Calculated properties

We ran HSE06 hybrid DFT on tetragonal gold antimonide Au8Sb(110) surface [I4/mmm] (12.6 Å film) and found that its DOS within ~0.2 eV of EF is 0.306 states/eV per atom. When tetragonal Sn2Si5C [I-4] is calculated with GFN1-xTB (tight binding), the G_Hill is 38.97 GPa, the VRH Young's modulus is 103.5 GPa, the stiffness matrix element C11 is 137.7 GPa, the stiffness matrix element C12 is 89.51 GPa, the stiffness matrix element C13 is 80.51 GPa and the stiffness matrix element C33 is 128.9 GPa. When orthorhombic CoPS(010) surface [Pmn21] (17.5 Å film) is calculated with r²SCAN+rVV10, the vacuum work function is 5.21 eV. When Si4CSn2Ge [Cm] is calculated with HISS, the atomic volume is 20.4 Å³/atom. When tetragonal Au-Cu-Zn compound AuCu2Zn(100) surface [I4/mmm] (7.5 Å film) is calculated with DFT-LDA (remark: doubtful: it includes the strain energy of another functional's geometry), the surface energy is 1.78 J m-2. We ran r2SCAN meta-GGA on a neutral gallium antisite on the phosphorus site (Ga_{P}) (site 1 of 4) in monoclinic Ga5Al2P4Sb3 [Cm] (42-atom cell, from the pure elements) and found that its defect formation energy is 2.20 eV. When the (101) surface of Ca5PdAg4 [P4/mmm] (10.6 Å film) is calculated with r²SCAN+D3(BJ), the vacuum work function is 3.18 eV. We ran DFT-LDA on a silicon-for-phosphorus substitution (Si_{P}) in tetragonal Ga4PAs3 [P-4m2] (1 in 4) and found that its calculated largest eigenvalue gap in the neighborhood of the Fermi level is 0.483 eV and its calculated E_gap (HOMO-LUMO) is 0.000 eV. In experiments on Ga4PAs3 (alloy, F-43m), the band gap is 1.72 eV (film, photoluminescence).